Computed values

compound & symmetry & case & method & result & experiment \\
\hline
ScTiSi & P-62m, #189 & - & DFT-PBE & E_f -0.64 eV atom⁻¹ & - \\
Rb2PoBr6 & Fm-3m & - & r2SCAN+rVV10 & volumetric mass density 4.52 g/cm3; E_hull (compound itself excluded from the hull) -92 meV atom⁻¹; E_coh 2.70 eV atom⁻¹ & - \\
CsFeO2 & Cc, #9 & transition: Curie & r2SCAN+U fit to orders, Monte Carlo & Curie temperature TC by total-energy mapping 862 K & - \\
PrRh6B2C & I4/mmm, #139 & - & r2SCAN+rVV10 & E_f -0.33 eV atom⁻¹ & - \\
MnCrIr2O5F3 & Pca21, #29 & - & r2SCAN+U & E_f -1.86 eV atom⁻¹ & - \\
Hg2SI2 & P3m1, #156 & - & DFT-PBE & net spin moment 0.00 Bohr magnetons per atom & - \\
A15 Mo3Sn & Pm-3n, #223 & - & DFT-r2SCAN & E_f 0.06 eV atom⁻¹ & - \\
LaNiGe & Pnma & - & DFT-r2SCAN & average volume per atom 19.5 Å3/atom & - \\
CsCoBr3 & P63/mmc & - & DFT-PBE & average volume per atom 32.8 Å3/atom & - \\
NaV2F6 & P42/mnm, #136 & - & r2SCAN+U & E_f -3.12 eV atom⁻¹ & - \\
alpha-Sr2VO4 & I4/mmm, #139 & - & DFT-HSE06 & net spin moment 0.14 Bohr magnetons per atom & - \\
V2Be2CN2 & R-3m, #166 & - & r2SCAN+rVV10 & net spin moment 0.00 Bohr magnetons per atom & - \\
PdSnF8 & Imm2, #44 & - & DFT-r2SCAN & volumetric mass density 4.85 g/cm3; E_hull (compound itself excluded from the hull) 36 meV atom⁻¹; E_coh 3.40 eV atom⁻¹ & - \\
CsLi3TiS4 & P-43m & - & r2SCANh & net spin moment 0.00 Bohr magnetons per atom & - \\
SrMn3O4 & I-42m, #121 & - & r2SCAN+U & computed Eg 1.00 eV & - \\
HfIrSn & P-62m, #189 & - & DFT-r2SCAN & average volume per atom 19.0 Å3/atom & - \\
ZnPtO3 & R3c, #161 & - & vdW-DF-cx & E_f -0.91 eV atom⁻¹ & - \\
MgAl2S4 & I-4, #82 & - & G0W0 from r2SCAN & lowest direct QP gap from one-shot GW starting from r2SCAN 5.40 eV; lowest direct bandgap relative to the fundamental bandgap (one-shot GW from r2SCAN) 0.05 eV & MgAl2S4 (Pnma): optical gap = 4.33 eV (at 13 K, by optical absorption, on a single crystal) \\
K3SbS4 & Cmc21 & - & DFT-r2SCAN & average volume per atom 29.4 Å3/atom & volume = 29.12 Å³/atom (diffraction) \\
CsBaPS4 & Pnma, #62 & - & r2SCAN+rVV10 & volumetric mass density 3.59 g/cm3; E_hull (compound itself excluded from the hull) -41 meV atom⁻¹; E_coh 4.15 eV atom⁻¹ & - \\
Sr2FeRuO6 & I4/mmm, #139 & - & DFT-r2SCAN & volumetric mass density 5.88 g/cm3; E_hull (compound itself excluded from the hull) 6 meV atom⁻¹ & - \\
Co2Fe2As3S5 & P1 & - & DFT-r2SCAN & maximum magnetic moment on an individual atom 1.28 μB; μ_0M_s 0.07 T & - \\
Cs2PbSn & Cmm2, #35 & - & DFT-HSE06 & computed minimum direct band gap 1.11 eV & - \\
SnH4 & C2/c, #15 & - & DFT-r2SCAN & computed Eg 5.59 eV & - \\
K2AuBi & Cmcm, #63 & - & r2SCAN+rVV10 & volumetric mass density 5.87 g/cm3; E_hull (compound itself excluded from the hull) -23 meV atom⁻¹; E_coh 2.54 eV atom⁻¹ & - \\
SnICl & Pmn21, #31 & - & r2SCAN+rVV10 & net spin moment 0.00 Bohr magnetons per atom & - \\
Sr4Fe3MoO12 & Cm & - & r2SCAN+U & E_f -2.39 eV atom⁻¹ & - \\
Cs2HfO3 & Cmcm, #63 & - & DFT-HSE06 & computed Eg 5.43 eV & - \\
Rb2KScF6 & P21/c, #14 & - & DFT-HSE06 & computed minimum direct band gap 8.92 eV & - \\
ordered Mg0.5Zn0.5P2 & Pc, #7 & - & r2SCANh & net spin moment 0.00 Bohr magnetons per atom & - \\
Ga3SeS2 & C2/m, #12 & - & DFT-HSE06 & computed minimum direct band gap 2.77 eV & - \\
Sc2MnFe3 & P63/mmc, #194 & - & DFT-r2SCAN & maximum magnetic moment on an individual atom 3.16 μB; μ_0M_s 0.00 T; absolute DOS spin polarization at EF 0.0 %; magnetic energy difference ΔE = E_other − EFM (lowest-energy other order) -32 meV per magnetic atom & - \\